[DFT-PBE] LiNO₂ [Imm2], (110) slab, 13.9 Å thick film: ionization potential = 6.3 eV
[PET-OMat-S (machine-learned potential)] NbSiAs [P4/nmm], Zr substituting for Nb, 1 in 8: substitution energy = -0.4 eV
[DFT-PBE] Cd₂PbO₄ [I4/mmm]: formation energy = -0.6 eV per atom
[DFT-r2SCAN] CuZn [R3̄m], (112̄0) slab, 6.6 Å thick film: surface energy = 1.5 J/m²
[MS2] GeSiO₄ [Cmmm], (010) slab, 9.2 Å thick film: ionization potential = 7.7 eV
[DFT-PBE] WMoS₄ [Cm], isolated sheet, thickness 1 layer: computed smallest direct gap = 1.766 eV [measured: bulk Mo0.5W0.5S2 (alloy, 2H, P63/mmc): smallest direct gap = 1.94 eV (80 K, reflectance spectroscopy)]
[optB88-vdW] rutile-type ruthenium dioxide: volume = 11 Å³ per atom [measured: volume = 10.46 Å³/atom (diffraction)]
[DFT-PBE] NbMoN2 [P-6m2], (11-20) surface, 8.8 Å film: work function = 4.2 eV
[PBEsol+D3] SnSSe [C2/m] (remark: doubtful): hole mass (harmonic mean over directions) = 1.034 m_e
[RPBE] WCo [P6̄m2], (112̄0) slab, 8.1 Å thick film: computed band gap = 0.0 eV
[PW91] AlB2-type yttrium diboride [P6/mmm], substitutional C impurity at the B site, 1 out of 16: density of states within about 0.4 eV of the Fermi level = 0.311 states/eV per atom
[DFT-PBEsol] MgCd₃Zn₂O₆ [P3m1], neutral O vacancy defect (site 3 of 6), relative to the pure elements, supercell of 36 atoms: formation energy = 2.2 eV